First-principles data

## tungsten sulfide (WS2), two-dimensional structure, εyy = +2%, other strain components zero, y in-plane and ⊥ shortest lattice vector
DFT (PBEsol) results
mean nearest-neighbour distance: 2.401 Å
out-of-plane distance between the outermost atoms: 3.113 Å
shortest bond length from W to its first coordination sphere: 2.401 Å
longest W–X distance (X = first-shell neighbor): 2.415 Å

## TiWNi2 intermetallic in No. 123, at the lattice parameters of TiWRu2
DFT (PBEsol) results
mean nearest-neighbour distance: 2.630 Å
average distance from the Ni site to its 13 nearest neighbors: 2.782 Å

## cristobalite-like BO4P, +0.5% [100] uniaxial strain
MACE-MPA-0 (machine-learned potential) results
volume per atom: 11.1 Å³/atom
experiment: unstrained BO4P (I-4): volume 10.38 Å³/atom (diffraction)

## hafnium niobium titanium oxide (HfNbTi2O8) in No. 47
DFT (PBEsol) results
N(E) within ~0.4 eV of EF: 0.400 states/eV per atom

## Hf2ZrTiO8 in P-42m, -1% biaxial strain in the (001) plane
DFT (LDA) results
remark: doubtful
direction-averaged hole mass mh (harmonic mean): 2.342 m₀
energy difference ΔE with respect to the unstrained lattice: 3.592 meV/atom

## HfOS in No. 198
PET-OMAD-S (machine-learned potential) results
volume per atom: 14.9 Å³/atom

## Cu6Ir3Pt intermetallic in No. 187, under 4 GPa
DFT (LDA) results
volume per atom: 12.3 Å³/atom

## GeMgO3 ilmenite
HSE03 results
calculated energy gap: 5.85 eV
experiment: GeMgO3 (Pbca): optical gap 5.68 eV (polycrystal, 295 K, diffuse reflectance)

## Cd2S2SeZn in No. 156
GW (G₀W₀@PBE) results
calculated minimum direct energy gap: 1.283 eV

## ordered AlSe0.75S0.25 in No. 156, biaxial ε∥ = +3%, (0001) plane
DFT (r2SCAN) results
effective mass of electrons: 0.69 m₀

## Cd5HgSe2Te4 in No. 156, at the lattice parameters of HgZn5Se2Te4
hybrid DFT (HSE06) results
calculated minimum direct energy gap: 0.799 eV

## La2ZnSiO6 in P4/mmm
DFT (PBEsol) results
E_f: -2.86 eV per atom

## hafnium zirconium titanium nitride (Hf3ZrTi2N6) in No. 2
PET-OMat-S (machine-learned potential) results
bulk modulus: 248 GPa

## ClCsI2Pb in No. 47, under 2 GPa
WC results
direction-averaged hole mass mh (harmonic mean): 0.359 m₀

## ordered GeS0.5Se0.5 in No. 123
revTPSS results
E_f: -0.23 eV per atom

## As2Ga6P3Sb in No. 8
DFT (PBE) results
effective mass of electrons: 0.08 m₀

## nickel tin antimonide (Ni9Sn2Sb) in No. 139
SevenNet-l3i5 (machine-learned potential) results
remark: without LO-TO splitting
maximum zone-center phonon frequency (no LO-TO splitting): 235 cm⁻¹

## bismuth telluride (Bi2Te3) in No. 166, biaxial ε∥ = +0.5%, (0001) plane
PBE+D3 results
energy difference ΔE with respect to the unstrained lattice: 0.358 meV/atom
average in-plane normal stress (+ tensile, − compressive): 0.327 GPa

## ordered CdSe0.5Te0.5 in No. 160
DFT (PBE) results
volume per atom: 33.0 Å³/atom

## RuAl3 intermetallic in No. 136
PET-OMat-S (machine-learned potential) results
volume per atom: 17.6 Å³/atom

## TaMoW2 intermetallic in No. 216
rev-vdW-DF2 results
volume per atom: 16.2 Å³/atom

## yttrium cobalt nickel phosphide (Y2CoNi2P5) in No. 72
DFT (PBE) results
E_f: -0.81 eV per atom

## yttrium scandium indium nitride (YScInN3) in No. 65
hybrid DFT (HSE06) results
calculated minimum direct energy gap: 1.655 eV

## holmium boride (HoB2) in No. 191, biaxial ε∥ = -1%, (0001) plane
DFT (r2SCAN) results
magnetic moment: 1.33 Bohr magnetons per atom
experiment: unstrained HoB2 (P6/mmm): saturation moment per atom 3.003 μB (single crystal, 2 K, SQUID magnetization at 5 T along the easy axis)